When CoPt (P-3m1, no. 164) (+0.5% biaxial strain in the (0001) plane) is calculated with LAK, the near-Fermi-level density of states (DOS, window half-width ≈ 0.2 eV) is 0.688 states/eV per atom, the average electron speed at the Fermi level is 4.728 10⁵ m/s, the spin polarisation of the electronic states near the Fermi level is -48.32 %, the maximum spin magnetic moment on a single atom is 2.154 Bohr magnetons, the strain energy per atom is 0.856 meV/atom and the average in-plane stress (σxx + σyy)/2 (tensile > 0) is 1.852 GPa. Measurements on CoPt (P4/mmm) find an ordered moment of 1.7 μB (for Co, on a powder).
We ran WC on ZrIr2Au (P4/mmm, no. 123) and found that its near-Fermi-level density of states (DOS, window half-width ≈ 0.2 eV) is 0.750 states/eV per atom and its average electron speed at the Fermi level is 3.448 10⁵ m/s.